1. Lu2MgSiO6 (space group I4/m, no. 87): PBEsol low-frequency dielectric constant 37.5
2. Na3SeO4H (space group P-43m, no. 215): LDA low-frequency dielectric constant 7.1
3. Zn2SiO4 (space group P-3m1, no. 164): SOGGA low-frequency dielectric constant 12.0; vs measured: Zn2SiO4 (R-3): static permittivity 6.6 (polycrystal, millimetre-wave dielectric measurement)
4. CdCu2SiS4 (space group Pmn2_1, no. 31), ε_[010] = +1.5%, uniaxial: PBEsol (remark: doubtful) low-frequency dielectric constant 10.1
5. Y3Se2SF3 (space group R32): PBEsol low-frequency dielectric constant 17.8
6. PbBi2ZrO6 (space group R3): PBEsol low-frequency dielectric constant 45.7
7. GaAlIn2P3As (space group Cm, no. 8), biaxially strained by +1% in the (010) plane, cell otherwise fixed: r2SCAN (remark: doubtful) low-frequency dielectric constant 12.3
8. SnBaS2 (space group P2_1/m, no. 11): PBEsol (remark: doubtful) low-frequency dielectric constant 37.8
9. BeMgH2F2 (space group C2, no. 5): PBEsol low-frequency dielectric constant 3.8
10. MgCaK2As2 (space group P-4m2, no. 115): r2SCAN low-frequency dielectric constant 11.8
11. Zn3CdMg2O6 (space group P3m1, no. 156): r2SCAN low-frequency dielectric constant 18.1
12. InAlLa2O6 (space group R-3, no. 148): PBEsol low-frequency dielectric constant 34.3